MACE-MPA-0 (machine-learned potential) predicts that trigonal AgAu2CoIn2 (P3m1) (remark: without LO-TO splitting) has a highest phonon wavenumber at q = 0 (without LO–TO splitting) of 148 cm⁻¹.
EAM (force field) gives Pt2CuAl (P2/m) (-2% uniaxial strain along [001]) (remark: doubtful: it relaxed to a cell whose proportions differ from the given one's by over 8%) a strain-induced change in total energy of 3.171 meV atom⁻¹ and a uniaxial tensile stress (negative in compression) of -3.484 GPa.
r2SCAN+D3(BJ) gives triclinic C9H8BrNO2 (P-1) an atomic volume of 10.2 Å³ per atom. As measured, C9H8BrNO2 (P-1) has a volume of 11.08 Å³/atom (296 K, diffraction).
rSCAN predicts that NbAu2 (P6/mmm) has a DOS near E_F (about ±0.2 eV) of 0.308 states/eV per atom and a Fermi velocity averaged over the Fermi surface of 6.136 10⁵ m/s.
mTASK predicts that orthorhombic ordered MgS0.25Se0.75 (Amm2) ((001) biaxial strain, ε = +1.2%) (remark: doubtful) has a conduction-band effective mass of 0.37 m₀.
DFT-PBEsol gives cubic MgNbCo2 (Fm-3m) a DOS near E_F (about ±0.2 eV) of 0.633 states/eV per atom, a Fermi velocity averaged over the Fermi surface of 2.857 10⁵ m/s, a degree of spin polarisation around E_F of 58.28 %, a Hill shear modulus of 76.32 GPa, a VRH Young's modulus of 199.5 GPa and an elastic stiffness c11 of 252.7 GPa.
r2SCAN+rVV10 gives ZrTiSnS6 (P3m1) an atomic volume of 21.7 Å³ per atom.
DFT-r2SCAN predicts that monoclinic MgLi2SiS4 (C2) has a median energy of optical transitions of 7.781 eV and a total energy with respect to the I-42m-ordered phase of -9.768 meV atom⁻¹.
vdW-DF-cx predicts that orthorhombic Sr3NbN3 (Cmcm) has a calculated E_g (direct) of 1.249 eV.
DFT-PBEsol predicts that tetragonal PtNi4Al5 (P4/m) has a DOS near E_F (about ±0.2 eV) of 0.401 states/eV per atom.
GW (G0W0 from r2SCAN) predicts that trigonal AlSiO3 (P-31m) ((0001) biaxial strain, ε = +1.5%) has a calculated energy gap of 7.97 eV.
DFT-r2SCAN gives orthorhombic VPdAu (Pmmm) ([001] axis strained uniaxially by -1%) a DOS near E_F (about ±0.2 eV) of 0.695 states/eV per atom, a strain-induced change in total energy of 1.025 meV atom⁻¹ and a uniaxial tensile stress (negative in compression) of -2.122 GPa.
DFT-r2SCAN predicts that CrB-type YGe (Cmcm) has an a-axis length of 4.285 angstrom, a cell length b of 10.73 angstrom, a c lattice constant of 3.954 angstrom, a density of 5.901 g/cc, a mean distance to the closest neighbouring atom of 2.828 angstrom and a closest interatomic contact involving yttrium of 2.971 angstrom. In experiments on it, a = 4.262, b = 10.694, c = 3.941 Å (powder, diffraction, on the paper's own axes).
HISS gives rhombohedral PtCoNi2Si8 (R-3m) (pressurized to 6 GPa) a calculated energy gap of 0.00 eV.
MVS predicts that orthorhombic Zr8Au4Zn3Hg (Immm) has a DOS near E_F (about ±0.4 eV) of 0.896 states/eV per atom.
PET-OMat-S (machine-learned potential) predicts that cubic BaAu4Sn (F-43m) has a K_0 of 78 GPa.
r2SCAN+D3(BJ) gives triclinic C9H7N3 (P-1) an atomic volume of 10.2 Å³ per atom. When C9H7N3 (P-1) is measured, the volume is 10.68 Å³/atom (100 K, diffraction).
r2SCANh gives orthorhombic C2H6Cl5SeTa (Cmc2_1) ((001) biaxial strain, ε = +2%) a calculated E_g (direct) of 3.278 eV.
DFT-r2SCAN gives hexagonal KCoBr3 (P6_3/mmc) (spin-restricted) a DOS near E_F (about ±0.2 eV) of 1.067 states/eV per atom and an energy relative to the ferromagnetically initialized state of 1178 meV per Co atom.
DFT-HSE06 gives trigonal RbCrTe2O8 (P-3) a magnetic moment per atom of 0.25 μB/atom.
r2SCAN+D3(BJ) gives rhombohedral CuSnS3 (R-3) a heat of formation of -0.33 eV atom⁻¹.
DFT-r2SCAN gives tetragonal TaZrTi2O8 (P422) a reflectivity at 589 nm of 17.47 %, a refractive index at a wavelength of 589 nm of 2.433, an extinction coefficient κ (λ = 589 nm) of 0.074, a refractive index at a wavelength of 193 nm of 2.932 and an extinction coefficient κ (λ = 193 nm) of 1.663.
r2SCAN+D3(BJ) gives BiSF (P3m1) a hole conductivity effective mass (directional harmonic mean) of 0.907 m₀ and a median energy of optical transitions of 4.909 eV.
DFT-r2SCAN predicts that PbSnMgTe3 (C2/m) (C2 order with 57% unlike pairs) has an atomic volume of 31.2 Å³ per atom.
DFT (LDA) gives orthorhombic CrCu5 (Cmmm) a DOS near E_F (about ±0.2 eV) of 0.516 states/eV per atom, a degree of spin polarisation around E_F of 6.19 % and a maximum local spin moment of 2.740 μB.
DFT-PBEsol predicts that tetragonal Lu3O4At (P4/mmm) has a heat of formation of -3.12 eV atom⁻¹.
rMS-RPBEl gives monoclinic SiSSe (P2_1/c) ([001] axis strained uniaxially by +2%) (remark: doubtful) a hole conductivity effective mass (directional harmonic mean) of 2.272 m₀.
DFT-HSE06 predicts that tetragonal TiAg2Al (P4/mmm) has a transverse elastic wave velocity in the polycrystal of 2.425 km/s and a Θ_D (elastic) of 315.7 K.
PBEsol+D3(BJ) gives triclinic C14H4S12 (P-1) a calculated E_g (direct) of 1.071 eV.
HISS gives monoclinic CaTiBr5 (C2/c) a magnetic moment per atom of 0.14 μB/atom.
SevenNet-l3i5 (machine-learned potential) predicts that tetragonal Tl2MnSiTe4 (I-42m) has a heat of formation of -0.22 eV atom⁻¹.
DFT-HSE06 predicts that orthorhombic CdCoF5 (Immm) ((001)-layered antiferromagnetic order) has a maximum local spin moment of 3.338 μB and an energy relative to the ferromagnetically initialized state of -2.77 meV per Co atom.